Computed values

At the r2SCAN level, spinel ZnSc2Se4 (remark: without LO-TO splitting) shows a highest Γ-point phonon frequency of 308 cm-1. According to r2SCAN+U, orthorhombic CdVO3 (space group Pnma, No. 62) (remark: without LO-TO splitting) has a highest Γ-point phonon frequency of 896 cm-1. At the r2SCAN level, rhombohedral Ca4RuO6 (space group R-3c, No. 167) (remark: without LO-TO splitting) shows a highest Γ-point phonon frequency of 643 cm-1. At the r2SCAN level, cubic Mg2HfO4 (space group Fd-3m, No. 227) (remark: without LO-TO splitting) shows a highest Γ-point phonon frequency of 785 cm-1. At the r2SCAN level, rhombohedral MgMnN2 (space group R-3m, No. 166) (remark: without LO-TO splitting) shows a highest Γ-point phonon frequency of 688 cm-1. At the r2SCAN level, cubic Cs2B6H6 (space group Fm-3m, No. 225) (remark: without LO-TO splitting) shows a highest Γ-point phonon frequency of 2549 cm-1. According to r2SCAN, cubic TiNiSb (space group F-43m, No. 216) (remark: without LO-TO splitting) has a highest Γ-point phonon frequency of 228 cm-1. At the r2SCAN+U level, tetragonal BaSr2Fe2O6 (space group I4/mmm, No. 139) (remark: without LO-TO splitting) shows a highest Γ-point phonon frequency of 663 cm-1. According to r2SCAN, RuAl6 (space group Cmcm) (remark: without LO-TO splitting) has a highest Γ-point phonon frequency of 459 cm-1. According to r2SCAN, TiNiGa (space group P-62m) (remark: has imaginary modes; without LO-TO splitting) has a highest Γ-point phonon frequency of 276 cm-1. According to r2SCAN, orthorhombic Cs2Ni3S4 (space group Fmmm, No. 69) (remark: without LO-TO splitting) has a highest Γ-point phonon frequency of 375 cm-1. According to r2SCAN, Na3Rh(NO2)6 (space group R-3m) (remark: without LO-TO splitting) has a highest Γ-point phonon frequency of 1496 cm-1. According to r2SCAN, rhombohedral Zn2AlCr3Se8 (space group R-3m, No. 166) (remark: without LO-TO splitting) has a highest Γ-point phonon frequency of 333 cm-1. According to r2SCAN, beta-BaMo2TeO9 (remark: without LO-TO splitting) has a highest Γ-point phonon frequency of 942 cm-1. At the r2SCAN+rVV10 level, MoTe2 (space group P21/m) (remark: without LO-TO splitting) shows a highest Γ-point phonon frequency of 280 cm-1. Experiment gives MoTe2 (1T' monolayer, P21/m) a highest zone-centre phonon of 271 cm⁻¹ (monolayer, Raman spectroscopy). At the r2SCAN+rVV10 level, orthorhombic CsRbPtTe2 (space group Imm2, No. 44) (remark: has imaginary modes; without LO-TO splitting) shows a highest Γ-point phonon frequency of 180 cm-1. At the r2SCAN+rVV10 level, monoclinic In3AsTe3 (space group Cm, No. 8) (remark: without LO-TO splitting) shows a highest Γ-point phonon frequency of 214 cm-1. At the r2SCAN level, orthorhombic MnBAsO (space group Pmc2_1, No. 26) (remark: has imaginary modes; without LO-TO splitting) shows a highest Γ-point phonon frequency of 1146 cm-1. According to r2SCAN, tetragonal BaMn2Sn2 (space group I4/mmm, No. 139) (remark: without LO-TO splitting) has a highest Γ-point phonon frequency of 189 cm-1. At the r2SCAN level, tetragonal Ba2CuWO6 (space group I4/mmm, No. 139) (remark: without LO-TO splitting) shows a highest Γ-point phonon frequency of 819 cm-1. In the lab, Ba2CuWO6 (I4/m) shows a highest zone-centre phonon of 836.5 cm⁻¹ (polycrystal, 295 K, Raman). According to r2SCAN, rhombohedral Rb3K3HgF8 (space group R-3m, No. 166) (remark: without LO-TO splitting) has a highest Γ-point phonon frequency of 340 cm-1. According to r2SCAN+rVV10, tetragonal CdAs2 (space group I4_122, No. 98) (remark: without LO-TO splitting) has a highest Γ-point phonon frequency of 258 cm-1. At the r2SCAN+rVV10 level, tetradymite Bi2Te2S (remark: without LO-TO splitting) shows a highest Γ-point phonon frequency of 203 cm-1. According to r2SCAN+U, triclinic BaMo(PO4)2 (space group P-1, No. 2) (remark: without LO-TO splitting) has a highest Γ-point phonon frequency of 1177 cm-1. According to r2SCAN, Ca2GeO4 (space group Fddd) (remark: without LO-TO splitting) has a highest Γ-point phonon frequency of 764 cm-1. At the r2SCAN level, orthorhombic MgGaCrS4 (space group Imma, No. 74) (remark: without LO-TO splitting) shows a highest Γ-point phonon frequency of 389 cm-1. According to r2SCAN, tetragonal CaO2 (space group I4/mmm, No. 139) (remark: has imaginary modes; without LO-TO splitting) has a highest Γ-point phonon frequency of 922 cm-1. At the r2SCAN+U level, orthorhombic Mn(SO2)2(AsF6)2 (space group Fdd2, No. 43) (remark: without LO-TO splitting) shows a highest Γ-point phonon frequency of 1346 cm-1. At the r2SCAN+U level, cubic Y2Ni2O7 (space group Fd-3m, No. 227) (remark: without LO-TO splitting) shows a highest Γ-point phonon frequency of 633 cm-1. At the r2SCAN+U level, O'3-NaNiO2 (remark: without LO-TO splitting) shows a highest Γ-point phonon frequency of 613 cm-1. At the r2SCAN+U level, monoclinic La2FeGaO6 (space group P2_1/c, No. 14) (remark: without LO-TO splitting) shows a highest Γ-point phonon frequency of 689 cm-1. According to r2SCAN, triclinic Bi3W2SbO12 (space group P1, No. 1) (remark: without LO-TO splitting) has a highest Γ-point phonon frequency of 991 cm-1.